When Cl2HfTe2 (001) (C2/m) (d_slab = 12.9 Å) is calculated with MS-PBEl, the calculated lowest direct band-gap energy E_dir is 0.616 eV.
When AgCs3K2Sb2 (R-3m) is calculated with r2SCAN+SOC, the calculated lowest direct band-gap energy E_dir is 1.703 eV.
We ran HSE06 hybrid DFT on Br4Cl2Cs2Po (101) (I4/mmm) (d_slab = 6.3 Å) and found that its calculated lowest direct band-gap energy E_dir is 3.993 eV.
When Ca2MoN3 (P-1) is calculated with HSE06 hybrid DFT, the calculated lowest direct band-gap energy E_dir is 1.976 eV.
We ran HSE06 hybrid DFT on indium bismuthide (11-20) (P63mc) (d_slab = 4.7 Å) and found that its calculated lowest direct band-gap energy E_dir is 1.717 eV.
We ran DFT (PBEsol) on the (001) surface of PbO (P212121) (13.0 Å film) and found that its calculated lowest direct band-gap energy E_dir is 1.623 eV. As measured, bulk PbO (P4/nmm) has a smallest direct gap of 2.84 eV (300 K, optical absorption).
We ran HSE06 hybrid DFT on Cs2H4Ni (100) (I4/mmm) (d_slab = 12.2 Å) and found that its calculated lowest direct band-gap energy E_dir is 2.772 eV.
We ran HSE06 hybrid DFT on a (110)-cut slab of BaInO5Ta (film thickness ~11 Å, plane indexed on the ordered lattice, Ra replacing the outermost Ba atoms) and found that its calculated lowest direct band-gap energy E_dir is 4.165 eV.
When the (110) surface of Mg2ZnO3 (Cmc21) (9.8 Å film) is calculated with HSEsol, the calculated lowest direct band-gap energy E_dir is 4.101 eV.
We ran HSE03 on Ag2BaHfSe4 (I222) and found that its calculated lowest direct band-gap energy E_dir is 1.839 eV.
We ran HISS on CoGaMnNb (F-43m) (remark: doubtful) and found that its calculated lowest direct band-gap energy E_dir is 2.026 eV.
When CdHg2Te5Zn2 (100) (C2) (d_slab = 15.0 Å) is calculated with HSE06 hybrid DFT, the calculated lowest direct band-gap energy E_dir is 1.740 eV.
When AlAsSZn (11-20) (R3m) (d_slab = 9.8 Å) is calculated with HISS, the calculated lowest direct band-gap energy E_dir is 3.029 eV.
When the (100) surface of SrLaGaO4 (I4mm) (5.8 Å film) is calculated with HSE06 hybrid DFT, the calculated lowest direct band-gap energy E_dir is 3.594 eV.
When a free-standing 2D crystal of HfS4Sn (Pmc21) (1 ML) is calculated with HSE06+D3, the calculated lowest direct band-gap energy E_dir is 1.982 eV.
We ran HSE06 hybrid DFT on S5SeSr6 (010) (C2/m) (d_slab = 6.4 Å) and found that its calculated lowest direct band-gap energy E_dir is 2.120 eV.